Calculated properties

Within PET-OMAD-S (machine-learned potential), Cu2FCl (P4/mmm, no. 123) (at 2 GPa) is found to have a cell volume per atom of 13.1 Å3/atom.

In the lab, PbSb2O6 (P-31m) shows a volume of 14.54 Å³/atom (diffraction). rosiaite-type PbSb2O6 was studied in r²SCAN, where its cell volume per atom equals 14.7 Å3/atom.